Computed values

formula  symmetry  case  functional  cell volume per atom [A^3/atom]  expt.
La2Ag2O5  C2/m, #12  (100) plane strained biaxially by -4.5%  GGA-PBEsol  14.1  -
InSn  P4/mmm, #123  under 1 GPa pressure  rMS-RPBEl  26.2  -
Rh2CoNi  C2/m, #12  -  r²SCAN  12.6  -
Zr2AuAs4  P-4m2, #115  -  HSE06  19.4  -
Cu2Si  P-62m, #189  -  HSE06  12.4  -
alpha-Bi2Se3  -  +1.2% uniaxial deformation along [11-20]  rVV10  30.1  unstrained Bi2Se3 (R-3m): volume 28.38 Å³/atom (diffraction)
Na2ZnSnS4  I-42m, #121  -  r²SCAN  24.8  -
Zr2CP  P4/mmm, #123  -  MS0  15.9  -
Pb3SnO  Pm-3m  -  HSE06  25.5  -
Mg3Zn2Se5  C2/m, #12  -  GGA-PBEsol  19.5  -
ZnSbAs2  Cm, #8  -  PET-OMAD-S (machine-learned potential)  21.6  -
LaW2Si2C  P4/mmm  -  HSE06  16.2  -